Computed values

Rh5Fe (space group P4/mmm)
functional: LDA
remark: not the ground state
magnetic moment per atom: 0.38 μB per atom

Rh2USi2 (space group I4/mmm), ε_biax = +3.6% in the (110) plane
functional: HSE06
magnetic moment per atom: 0.00 μB per atom

Zr2TiVS8 (space group P-3m1)
functional: rev-vdW-DF2
magnetic moment per atom: 0.08 μB per atom

W2VS4Se2 (space group P3m1), spins alternating (10-10) planes
functional: HSE06+D3(BJ)
magnetic moment per atom: 0.00 μB per atom

CoMn15 (space group Cmmm)
functional: PBEsol
remark: doubtful
magnetic moment per atom: 0.01 μB per atom

Fe2CrTiTa4 (space group P4/mmm)
functional: LDA
magnetic moment per atom: 0.04 μB per atom

ZrMnGe (space group P-62m), spins parallel
functional: r2SCAN
magnetic moment per atom: 0.95 μB per atom

InPt6Co (space group P4/mmm)
functional: PBEsol
remark: not the ground state
magnetic moment per atom: 0.41 μB per atom

Rb2MoOCl5 (space group I4mm), on the lattice of K2MoOCl5
functional: HLE17
magnetic moment per atom: 0.11 μB per atom

NiCrGe (space group P6_3/mmc)
functional: mBEEF
remark: not the ground state
magnetic moment per atom: 1.11 μB per atom

InFe2Si (space group P4/mmm), FM ordering
functional: HSE06
magnetic moment per atom: 0.98 μB per atom

Ru2ReSb (space group Fm-3m), at the lattice parameters of MnRu2Sb
functional: r2SCAN-L
magnetic moment per atom: 0.95 μB per atom

PbCo2F6 (space group P-31m)
functional: r2SCAN+rVV10
magnetic moment per atom: 0.67 μB per atom

VNiRbO4 (space group Pnma)
functional: r2SCAN
magnetic moment per atom: 0.00 μB per atom

MnAgKCl6 (space group P312)
functional: PBEsol
magnetic moment per atom: 0.33 μB per atom

Mn3Si (space group Pm-3n), under 2 GPa
functional: OFR2
magnetic moment per atom: 0.54 μB per atom

NiGd2CaO5 (space group Immm)
functional: PBEsol
magnetic moment per atom: 1.68 μB per atom

BaCrV2O8 (space group P-3m1)
functional: MS2
magnetic moment per atom: 0.17 μB per atom

CoNi4 (space group R-3m), -1.2% uniaxial strain along [0001]
functional: PBEsol+SOC
magnetic moment per atom: 0.83 μB per atom

AlGaCo4Ti2 (space group P4/mmm)
functional: r2SCAN
magnetic moment per atom: 0.25 μB per atom

Hf2ZrVN4 (space group Pmmm), at 9 GPa
functional: r2SCAN
magnetic moment per atom: 0.27 μB per atom

CaEuFe4Si4 (space group Cmmm)
functional: AM05+U
magnetic moment per atom: 0.88 μB per atom

Fe5Nb4Sc (space group P4/mmm), uniaxial strain ∥ [100]: +2.4%, transverse dimensions constant
functional: PBEsol
magnetic moment per atom: 0.30 μB per atom

CoRhMnGe (space group F-43m), +2% uniaxial deformation along [111]
functional: r2SCAN
magnetic moment per atom: 1.26 μB per atom
measured: CoRhMnGe (LiMgPdSn-type (Y-type) cubic Heusler, F-43m): saturation moment per atom 1.225 μB (5 K, vibrating sample magnetometry up to 50 kOe)

Ir4Fe11Mn (space group Pm-3m), ε_biax = +1.6% in the (001) plane
functional: r2SCAN+rVV10
magnetic moment per atom: 2.45 μB per atom

NdOI (space group P4/nmm), at the lattice parameters of NdOAt
functional: LDA+U
magnetic moment per atom: 1.00 μB per atom

Ir13Mn3 (space group Amm2)
functional: HSE06
remark: not the ground state
magnetic moment per atom: 0.70 μB per atom

ZrFe2PbO6 (space group R32), at the lattice parameters of PbAl2ZrO6
functional: r2SCAN
magnetic moment per atom: 0.95 μB per atom

PtMnS4 (space group C2/m)
functional: BEEF-vdW
magnetic moment per atom: 0.50 μB per atom

D019 GaFe3, FM configuration
functional: PBEsol
magnetic moment per atom: 1.58 μB per atom

Sn2Cu3Co3 (space group Pm)
functional: PBEsol
magnetic moment per atom: 0.07 μB per atom

Al8Fe4Hf (space group I4/mmm), under 10 GPa
functional: r2SCAN
magnetic moment per atom: 0.43 μB per atom